Li₂HCl (R3̄m, rhombohedral) | HSE06@PBE | theoretical electronic band gap: 5.13 eV
Mo₃TiSe₈ (Pmm2, orthorhombic) | PBE+D3(BJ) | density ρ: 6.738 g/cm³ | mean distance to the closest neighbouring atom: 2.526 Å | unit-cell edge length a: 3.303 Å | cell length b: 12.54 Å | lattice parameter c: 5.756 Å | mean bond length between the Ti site and its 6 nearest neighbours: 2.540 Å
PtNi₂CoAl₂ (P4mm, tetragonal) | WC (remark: doubtful: it includes the strain energy of another functional's geometry) | formation energy: -0.43 eV/atom
ordered Cd₀.₅Zn₀.₅Te (R3m, rhombohedral) | MACE-MPA-0 (machine-learned potential) | atomic volume: 33.2 Å^3/atom
tetragonal lithium indate, +3.6% biaxial strain in the (001) plane, other dimensions held | PBEsol | theoretical electronic band gap: 1.75 eV; vs experiment: LiInO2 (I41/amd): optical gap = 4.0 eV (from a Tauc plot, at an unstated temperature, by diffuse reflectance, on a powder)
HfNb3O8 (C222) | LDA (remark: doubtful: it includes the strain energy of another functional's geometry) | formation energy: -3.06 eV/atom
Ge₂Ga₂Te₅ (P3̄m1, trigonal) | r²SCAN (remark: doubtful: it includes the strain energy of another functional's geometry) | formation energy: -0.13 eV/atom
WMo3SeTe7 (P3m1), +1.5% uniaxial strain along [11-20] | rev-vdW-DF2 | E_strain: 1.979 meV per atom | uniaxial stress (tension positive): 1.739 GPa
ordered Ga₀.₅Al₀.₅N (P3m1, trigonal), +1.5% biaxial strain in the (11-20) plane | PBEsol | atomic volume: 11.2 Å^3/atom
BeCdZnS₃ (P3m1, trigonal) | LDA | reciprocal of the direction-averaged inverse hole effective mass: 0.461 mₑ
Ru4PbSi3 (R3) | PET-OMAD-S (machine-learned potential) | atomic volume: 14.4 Å^3/atom
Al₂Ru (Fm3̄m, cubic) | PBEsol | min. optical phonon freq. at Γ (imag. as negative): 264.1 1/cm
NbAs (niobium monoarsenide) (I4₁md, tetragonal) | r²SCAN | arithmetic mean of the Voigt and Reuss shear moduli: 94.70 GPa | polycrystalline Young's modulus (Hill): 240.0 GPa | elastic constant C11: 289.7 GPa | elastic constant C12: 142.9 GPa | elastic constant C13: 115.5 GPa | elastic constant C33: 235.7 GPa
AsTaF₈ (Cmmm, orthorhombic), at 0.5 GPa | HSE06@PBE | theoretical smallest valence-to-conduction band gap at the same k-point: 4.525 eV
ordered W₀.₅Mo₀.₅S₂ (P6̄m2, hexagonal) | r²SCAN | theoretical electronic band gap: 1.01 eV; vs experiment: W0.5Mo0.5S2 (alloy, P63/mmc): band gap = 1.4 eV (photoluminescence at ambient conditions)
ordered Cd₀.₅Mg₀.₅S (R3m, rhombohedral), +1.5% biaxial strain in the (0001) plane | AM05 | E_strain: 3.272 meV per atom | ⟨σ∥⟩ (tension positive): 1.417 GPa